Simulation summary

Crystal, Space group, Case, Method, Remark, Heat of formation [eV/atom], experiment
rhombohedral Y2ScGaN4, R3m, -, PET-OMAD-S (machine-learned potential), -, -1.4, -
monoclinic HfZr2S4Se2, Cm, -, PBE+D3(BJ), -, -1.6, -
L11 PtCu, R-3m, -, PBE, -, -0.2, -
monoclinic Al8C3Si2Ge, Cm, -, PET-MAD-S 1.6 (machine-learned potential), -, 0.1, -
monoclinic Ge3Sn3N8, Pm, -, PBEsol+D3, -, 0.0, -
triclinic W4CrMoN6, P1, -, r2SCAN, doubtful: it includes the strain energy of another functional's geometry, -0.3, -
orthorhombic Ta3Ge2Si4, C222, -, rSCAN, doubtful: it includes the strain energy of another functional's geometry, -0.4, -
C49-titanium disilicide, -, -, LDA, doubtful: it includes the strain energy of another functional's geometry, -0.6, TiSi2 (Fddd): formation enthalpy = -160 kJ/mol (mass spectrometry)
rhombohedral LiSr3AsO6, R-3c, -, r2SCAN, doubtful: it includes the strain energy of another functional's geometry, -2.6, -
Pb3Sn2Se2Te3, Imm2, -, PBEsol, -, -0.4, -
rhombohedral SiGe5N8, R-3m, -, PET-OMAD-S (machine-learned potential), -, -0.3, -
monoclinic WMoTe2Se2, Pm, -, PET-OMAD-S+D3(BJ) (machine-learned potential), -, -0.4, -
monoclinic NbMoSe4, Cm, "two-dimensional crystal, 1-layer-thick film", PBE+D3(BJ), -, -0.6, -
trigonal MgAl2H8 (magnesium alanate), P-3m1, -, SevenNet-0+D3(BJ) (machine-learned potential), -, -0.1, "formation enthalpy = -80.33 kJ/mol, or -0.07569 eV/atom (powder, Calvet microcalorimetry)"
monoclinic GaAlGeO5, Pc, -, PBE+D3(BJ), doubtful: it includes the strain energy of another functional's geometry, -2.2, -
orthorhombic WVS3Te, Pmn2_1, "two-dimensional crystal, 1-layer-thick film", PET-OMat-S (machine-learned potential), doubtful: it includes the strain energy of another functional's geometry, -0.7, -
CdGa2O4, R3m, -, WC, doubtful: it includes the strain energy of another functional's geometry, -1.6, CdGa2O4 (Fd-3m): formation enthalpy = -324.1 kcal/mol (298 K)
TiPtSi2, Pmn21, -, PBE, -, -0.6, -
monoclinic CdSnAsP, Cc, -, WC, doubtful: it includes the strain energy of another functional's geometry, -0.1, -
tetragonal SnSiO4, P-42_1m, -, PBE, -, -2.0, -
W3SeS5, -, sheet, optB88-vdW, -, -0.9, -
rhombohedral WSn3S8, R-3m, -, PBE, -, -0.4, -
Ge8S2Te5Se, -, sheet, LDA, doubtful: it includes the strain energy of another functional's geometry, 0.0, -
Al5In3P4As4, P1, -, PET-OMAD-S+D3(BJ) (machine-learned potential), -, -0.3, -